DFT results

Calculations on B$_2$OS$_2$ in R3m with DFT-HSE06 yield a theoretical smallest direct band-gap energy E$_g$,dir of 5.30 eV. In experiments on CdGa2O4 (Fd-3m), the band gap is 3.5 eV (powder, diffuse reflectance). Calculations on CdGa2O4 in R3m with DFT-PBEsol yield a theoretical smallest direct band-gap energy E$_g$,dir of 0.44 eV. With DFT-HSE06, we obtain for MgBe$_5$Pd$_2$Te$_8$ in P$\bar{4}$m2 a theoretical smallest direct band-gap energy E$_g$,dir of 1.66 eV. When WSeS (alloy, P63/mmc) is measured, the optical gap is 1.77 eV (1 layer, micro-photoluminescence peak). Calculations on WSeS in P$\bar{6}$m2 with r²SCAN+rVV10 yield a theoretical smallest direct band-gap energy E$_g$,dir of 0.98 eV.